Simulation summary

| crystal | symmetry | system | theory | remark | computed band gap E_g [eV] | lab value |
|---|---|---|---|---|---|---|
| rhombohedral CuLiO2 | R-3m | - | LDA (VWN) | not the ground state | 0.0 | - |
| trigonal Ta2SrBa3O9 | P-3m1 | - | PBEsol | - | 3.4 | - |
| rhombohedral AlBN2 | R3m | +1% uniaxial strain along [0001] | PBEsol | - | 2.9 | - |
| cubic ZnCuH3 | Pm-3m | - | r2SCAN | - | 0.0 | - |
| paraelectric antimony sulphoiodide | - | +1.2% uniaxial strain along [010] | r2SCAN+rVV10 | - | 1.8 | unstrained SbSI (paraelectric, Pnma): optical gap 1.95 eV (300 K, optical absorption edge) |
| rhombohedral Sn4S5Se3 | R3m | -2.25% uniaxial strain along [1-100] | LDA | - | 0.4 | unstrained SnS1.25Se0.75 (alloy, P-3m1): optical gap 1.71 eV (300 K, piezoreflectance) |
| GaInSe2 | - | 2D form | HSE06@PBE | - | 2.2 | - |
| tetragonal LuSi2NbO8 | I-4m2 | - | PBEsol | - | 2.8 | - |